DFT results

GGA-PBEsol run on rutile MgF2, under biaxial strain of -3.6% in the (001) plane, other dimensions fixed (remark: without LO-TO splitting) finished: highest zone-center phonon = 563 cm⁻¹; vs expt.: unstrained MgF2 (rutile, P42/mnm): highest zone-centre phonon = 511.2 cm⁻¹ (single crystal, 300 K, Raman spectroscopy)
GGA-PBE run on delta′-NbN finished: volume = 10.7 Å³ per atom; vs expt.: volume = 10.55 Å³/atom (diffraction)
GGA-PBEsol run on SnMg5CaGeO2 [Amm2, no. 38] finished: volume = 16.6 Å³ per atom
MACE-MPA-0+D3(BJ) (machine-learned potential) run on Al6Se5S [Cm, no. 8] finished: shear modulus (Hill average) = 21.76 GPa, Young's modulus (Hill average) = 54.99 GPa, Poisson's ratio (Hill average) = 0.263
revPBE+D3(BJ) run on Ga5SbP4As2 [Cm, no. 8], lattice parameters set to Ga5AlP4As2 values finished: density of states within about 0.4 eV of the Fermi level = 0.188 states/eV per atom
PW91 run on Au [Fm-3m] finished: bulk modulus = 139 GPa; vs expt.: bulk modulus = 173.5 GPa (fcc, 298 K)
GFN1-xTB (tight binding) run on ordered Ge0.875Si0.125 [P3m1, no. 156] finished: volume = 24.0 Å³ per atom
GGA-PBEsol run on VC [P-6m2, no. 187], ε_biax = -1% in the (0001) plane finished: volume = 8.9 Å³ per atom; vs expt.: unstrained VC (Fm-3m): volume = 9.14 Å³/atom (diffraction)
GGA-PBEsol run on Si2N2O [Cmc21, no. 36], ε_biax = -1.2% in the (001) plane finished: longest distance from Si to its first shell of neighbours = 1.727 Å, strain normal to the (001) plane = 0.235 %
GGA-PBE run on CoFe3B2 [Fmm2, no. 42] finished: magnetic moment = 1.06 μB per atom
PBE+D3(BJ) run on Sb2S3 [C2/m, no. 12] finished: lattice constant a = 14.01 Å, lattice constant b = 3.796 Å, lattice constant c = 9.002 Å, density = 4.734 g/cm³, mean distance to the nearest neighbour = 2.514 Å, β of the conventional cell = 95.64 °; vs expt.: Sb2S3 (black, Pnma): density = 4.64 g/cm³ (298 K)
DFT-LDA run on TaTe4 [P4/mcc, no. 124] finished: formation energy = -0.20 eV per atom
r²SCAN run on BiSbSeTe2, 2D sheet (remark: doubtful) finished: electron affinity = 4.26 eV
GGA-PBE run on cubic GaMn3 [Fm-3m, no. 225], under biaxial strain of +1% in the (001) plane, other dimensions fixed (remark: not the ground state; doubtful) finished: density of states within about 0.2 eV of the Fermi level = 1.023 states/eV per atom, spin polarisation near the Fermi level = -39.17 %
GGA-PBE run on RbLaIrO4 [I4mm] finished: density of states within about 0.2 eV of the Fermi level = 0.595 states/eV per atom
r²SCAN run on Ba3HfPb2O9 [P4/mmm], at 3 GPa (remark: doubtful: so small a gap may close between the k-points) finished: calculated band gap = 0.09 eV
HSE06@PBE run on TaLi2PO6 [P4/m, no. 83], pressurized to 4 GPa finished: calculated band gap = 3.74 eV
GGA-PBEsol run on Cd2Mg2S3Te [Pmmm], at 8 GPa finished: density of states within about 0.2 eV of the Fermi level = 0.078 states/eV per atom
GGA-PBEsol run on TiZrPb2O6 [I4/m, no. 87], ε_biax = +2.4% in the (001) plane finished: lattice constant a = 5.788 Å, lattice constant c = 7.979 Å, density = 8.070 g/cm³, mean distance to the nearest neighbour = 2.121 Å, shortest distance from Pb to its first shell of neighbours = 2.665 Å, longest distance from Pb to its first shell of neighbours = 3.065 Å
GGA-PBEsol run on NbTiHfN3 [I4mm, no. 107] finished: density of states within about 0.2 eV of the Fermi level = 0.363 states/eV per atom
PET-OMAD-S (machine-learned potential) run on HfTi3N4 [C2/m] finished: volume = 9.9 Å³ per atom
GGA-PBE run on WNbO4 [Cmmm, no. 65], ε_biax = +1% in the (001) plane (remark: without LO-TO splitting) finished: highest zone-center phonon = 639 cm⁻¹
revPBE run on ReMo2SnS8 [P-6m2, no. 187] (remark: doubtful: it includes the strain energy of another functional's geometry) finished: formation energy = -0.35 eV per atom
GGA-PBEsol run on AgAsSSe [P21/m] finished: density = 6.304 g/cm³, mean distance to the nearest neighbour = 2.611 Å, lattice constant a = 6.518 Å, lattice constant b = 3.797 Å, lattice constant c = 6.618 Å, β of the conventional cell = 109.1 °
HSE06@PBE run on Ga5AlP6 [Cm], +4.5% biaxial strain in the (001) plane finished: calculated band gap = 1.56 eV
GGA-PBE run on Zn2SSe [P3m1] finished: static dielectric constant = 10.1
MACE-MPA-0 (machine-learned potential) run on ordered Sn0.125Si0.875 [P-43m, no. 215] finished: lowest optical phonon at the zone centre (negative if imaginary) = 105.3 cm⁻¹
MACE-MPA-0+D3(BJ) (machine-learned potential) run on AlInO3 [R3m, no. 160] finished: formation energy = -2.07 eV per atom
DFT-LDA run on Ta4WN5 [P-6m2] finished: density of states within about 0.2 eV of the Fermi level = 0.251 states/eV per atom
GGA-PBE run on Te3MoO12 [R-3, no. 148], ε_biax = +1% in the (0001) plane (remark: doubtful) finished: hole mass (harmonic mean over directions) = 8.617 m_e
GGA-PBEsol run on VFeSb [F-43m] finished: lowest optical phonon at the zone centre (negative if imaginary) = 224.2 cm⁻¹
GGA-PBEsol run on Cd4Sb2O [I4/mmm, no. 139] finished: volume = 22.3 Å³ per atom